Simulation summary

| Compound | Space group | Case | lab value | Theory | Remark | Highest optical phonon frequency at Γ [1/cm] |
|---|---|---|---|---|---|---|
| Ti2AlN | P63/mmc | +1% uniaxial strain along [1-100] | - | DFT (r2SCAN) | without LO-TO splitting | 601 |
| AgHS | #39 | +0.75% biaxial strain in the (100) plane | - | rVV10 | without LO-TO splitting | 2400 |
| wurtzite indium monoantimonide | - | -0.75% uniaxial strain along [0001] | unstrained InSb (F-43m): highest zone-centre phonon 184.8 cm⁻¹ | PET-OMat-S (machine-learned potential) | without LO-TO splitting | 164 |
| D022 tantalum trialuminide | - | - | - | MACE-MPA-0 (machine-learned potential) | without LO-TO splitting | 366 |
| TaPd$_{2}$Ni | #123 | -1.2% biaxial strain in the (001) plane | - | DFT (PBEsol) | without LO-TO splitting | 238 |
| BaCaF2 | R-3m | +0.8% uniaxial strain along [11-20] | - | DFT (r2SCAN) | without LO-TO splitting | 312 |
| K$_{2}$TiTeO$_{6}$ | #225 | - | - | r2SCAN+D3(BJ) | without LO-TO splitting | 839 |
| Ti$_{4}$MoWC$_{4}$ | #6 | -1.5% biaxial strain in the (001) plane | - | DFT (PBEsol) | without LO-TO splitting | 729 |
| Mn$_{2}$Ge | #194 | - | - | hybrid DFT (HSE06) | doubtful; without LO-TO splitting | 222 |
| Ir$_{2}$TiAl$_{4}$ | #166 | - | - | DFT (PBEsol) | without LO-TO splitting | 391 |
| Ti$_{3}$Co$_{2}$Ir$_{3}$ | #189 | -1.2% uniaxial strain along [0001] | - | DFT (PBEsol) | without LO-TO splitting | 282 |
| Heusler FeCo$_{2}$Ga | - | - | - | PET-OMat-S (machine-learned potential) | without LO-TO splitting | 252 |
| ordered AlP$_{0.75}$As$_{0.25}$ | #156 | - | - | PBEsol+D3(BJ) | without LO-TO splitting | 463 |
| Sr$_{4}$AgAs | #10 | - | - | rVV10 | without LO-TO splitting | 144 |
| Nb2AlC | R-3m | -1.5% biaxial strain in the (0001) plane | - | hybrid DFT (HSE06) | without LO-TO splitting | 693 |
| Ta3Ru4Cu | Pmmm | +3% uniaxial strain along [001] | - | hybrid DFT (HSE06) | without LO-TO splitting | 235 |
| Cu3AgCl4 | I-42m | +0.8% biaxial strain in the (001) plane | - | MACE-MPA-0+D3(BJ) (machine-learned potential) | without LO-TO splitting | 236 |
| tellurium(IV) oxide | #43 | - | TeO2 (P43212): highest zone-centre phonon 786 cm⁻¹ (single crystal, 85 K, Raman scattering) | SOGGA | without LO-TO splitting | 701 |
| KZrAsO$_{5}$ | #15 | - | - | SevenNet-l3i5 (machine-learned potential) | without LO-TO splitting | 863 |
| VW$_{2}$ | #139 | - | - | PET-OMat-S (machine-learned potential) | without LO-TO splitting | 300 |
| YPdGa$_{2}$Al$_{4}$ | #123 | - | - | DFT (PBEsol) | without LO-TO splitting | 331 |
| tantalum monophosphide | #109 | - | highest zone-centre phonon 411 cm⁻¹ (single crystal, Raman at room temperature) | DFT (PBEsol) | without LO-TO splitting | 410 |
| SrSn$_{4}$ | #139 | - | - | PET-MAD-S 1.6 (machine-learned potential) | without LO-TO splitting | 150 |
| cobalt monosilicide | #62 | - | CoSi (B20 cubic, P213): highest zone-centre phonon 423.4 cm⁻¹ (single crystal, 40 K, inelastic neutron scattering) | hybrid DFT (HSE06) | without LO-TO splitting | 439 |
| 2H-chromium disulfide | - | +3.6% shear strain between [11-20] and [0001] | - | r2SCAN+D3(BJ) | without LO-TO splitting | 523 |
| CaAg2Te2 | P-3m1 | - | - | WC | without LO-TO splitting | 179 |
| argyrodite Li$_{6}$PO$_{5}$Cl | - | - | - | DFT (r2SCAN) | without LO-TO splitting | 1040 |
| Ge2Te3 | R-3m | - | - | DFT (LDA) | without LO-TO splitting | 184 |
| SrNi$_{2}$Al | #166 | - | - | HSE12 | without LO-TO splitting | 333 |
| NiAg$_{5}$ | #65 | +0.75% biaxial strain in the (001) plane | - | MACE-MPA-0 (machine-learned potential) | without LO-TO splitting | 161 |
| MgZr$_{3}$Zn$_{2}$NiAl$_{2}$ | #38 | - | - | PET-OMat-S (machine-learned potential) | without LO-TO splitting | 332 |
| BeAu$_{2}$SnS$_{4}$ | #82 | - | - | PET-OMat-S (machine-learned potential) | without LO-TO splitting | 487 |